crystal & space group & functional & V/N [A^3/atom] & expt. \\
\hline
Sr$_{2}$RuRh$_{4}$B$_{4}$ & Fmmm, No. 69 & PBEsol & 14.0 & - \\
SnC2O4 & C2/c & r2SCAN+rVV10 & 13.3 & - \\
Tm2AlGe2 & P4/mbm & r²SCAN & 20.1 & - \\
LiSr$_{2}$Be(B$_{2}$O$_{5}$)(BO$_{3}$) & P2$_{1}$/c, No. 14 & r²SCAN & 11.4 & volume 11.46 Å³/atom (293 K, diffraction) \\
CdGeN$_{2}$ & I$\bar{4}$2d, No. 122 & HSE06 & 13.0 & - \\
Nd$_{2}$TiN$_{2}$S$_{2}$ & I4/mmm, No. 139 & r²SCAN & 16.9 & - \\
Ca$_{4}$TiGe$_{3}$N$_{8}$ & P$\bar{4}$, No. 81 & r²SCAN & 13.5 & - \\
Bi3Ti3KTe & Fmmm & r²SCAN & 26.3 & - \\
NbMoSi$_{4}$ & P4/mmm, No. 123 & r²SCAN & 14.0 & - \\
CsBrCl$_{4}$ & C2/m, No. 12 & r²SCAN & 33.6 & - \\
YGaS$_{3}$ & R3m, No. 160 & r2SCAN+rVV10 & 23.2 & - \\
CsTi$_{2}$OTe$_{2}$ & P4/mmm, No. 123 & r2SCAN+rVV10 & 25.2 & - \\
KBrCl & I4/mmm, No. 139 & r2SCAN+rVV10 & 32.3 & - \\
TiNbCN & R3m, No. 160 & r²SCAN & 10.4 & - \\
WS$_{4}$ & Cm, No. 8 & r2SCAN+rVV10 & 20.7 & - \\
Bi$_{2}$MgTeO$_{6}$ & R$\bar{3}$, No. 148 & r²SCAN & 14.6 & - \\
In$_{2}$Te$_{3}$ & Imm2, No. 44 & r2SCAN+rVV10 & 36.0 & In2Te3 (F-43m): volume 35.18 Å³/atom (diffraction) \\
PNCl$_{2}$ & I$\bar{4}$2d, No. 122 & r2SCAN+D4 & 22.8 & PNCl2 (Pnma): volume 22.48 Å³/atom (120 K, diffraction) \\
SrCo$_{2}$Ge$_{2}$O$_{7}$ & Cmcm, No. 63 & r²SCAN & 14.4 & - \\
Ti$_{2}$Cu & I4/mcm, No. 140 & r2SCAN+rVV10 & 15.4 & - \\
Bi$_{2}$SeCl & R$\bar{3}$m, No. 166 & r2SCAN+rVV10 & 31.2 & - \\
Ag$_{2}$IrNbS$_{4}$ & R3m, No. 160 & r²SCAN & 19.5 & - \\
InGa3Se6 & P31 & r²SCAN & 26.5 & - \\
Tm$_{2}$CuO$_{4}$ & I4/mmm, No. 139 & r²SCAN & 11.7 & - \\
LuNiOsSi$_{2}$ & I$\bar{4}$m2, No. 119 & r²SCAN & 15.2 & - \\
KNiPo$_{2}$ & R$\bar{3}$m, No. 166 & r²SCAN & 30.3 & - \\
CsIO$_{3}$ & R3m, No. 160 & r²SCAN & 20.6 & volume 20.37 Å³/atom (296 K, diffraction) \\
In$_{2}$TeSe$_{2}$ & R3m, No. 160 & r2SCAN+rVV10 & 29.2 & - \\
BiSbO$_{4}$ & P2/c, No. 13 & r²SCAN & 13.6 & BiSbO4 (C2/c): volume 12.86 Å³/atom (293 K, diffraction) \\
CdPb3 & Pm-3m & r²SCAN & 29.2 & - \\
LiAu$_{5}$ & Cmmm, No. 65 & r²SCAN & 16.8 & - \\
Li$_{3}$Pb$_{4}$ & P4/mmm, No. 123 & r²SCAN & 23.9 & - \\